First-principles data

formula  symmetry  case  functional  remark  result  expt.
monoclinic Ga2Se3  -  (001)-plane biaxial strain: -0.8%  DFT-LDA  -  E(ε) − E(0) 0.914 meV/atom; average in-plane stress (σxx + σyy)/2 (tensile > 0) -0.794 GPa  -
Co3YB2  P6/mmm  under an applied pressure of 10 GPa  r2SCAN meta-GGA  -  average volume per atom 10.2 A^3/atom  Co3YB2 (P6/mmm) at ambient pressure: volume = 11.01 Å³/atom (diffraction)
Ga2Al2Ba  I4/mmm  keeping the BaAl2Sn2 lattice  TM  doubtful: the cell isn't fully relaxed  electronic density of states near the Fermi level (within about 0.2 eV) 0.432 states/eV per atom  -
CuTi2Ge  P4/mmm  (001)-plane biaxial strain: +1%  HSEsol  -  lowest optical-branch frequency at the BZ center (negative for an imaginary mode) 122.3 cm-1  -
Pb2CdMgP4  I-4  -  HSE06 hybrid DFT  -  theoretical Eg (direct) 0.636 eV  -
InRaO6I  P312  keeping the RaAlO6I lattice  HSEsol  -  theoretical Eg (direct) 4.576 eV  -
KRbRuS2Cl4  I-4m2  -  r²SCAN+D3(BJ)  -  directionally averaged hole effective mass (harmonic mean) 0.997 m_0  -
In2Pt2CdMg  P-4m2  (001)-plane biaxial strain: -2%  PET-OMAD-S (machine-learned potential)  -  E(ε) − E(0) 4.916 meV/atom; average in-plane stress (σxx + σyy)/2 (tensile > 0) -1.857 GPa  -
Be2TeS  P2/m  -  rVV10  -  theoretical band gap Eg 1.87 eV  -
AlAsO4  Cmmm  -  LAK  -  theoretical Eg (direct) 2.452 eV  -
Si2Ge3C  Imm2  -  DFT-LDA  -  E_f 0.32 eV/atom  -
Al3CuP2Se2  P-4m2  (001)-plane biaxial strain: +1%  r2SCAN meta-GGA  -  E(ε) − E(0) 1.470 meV/atom; average in-plane stress (σxx + σyy)/2 (tensile > 0) 1.108 GPa  -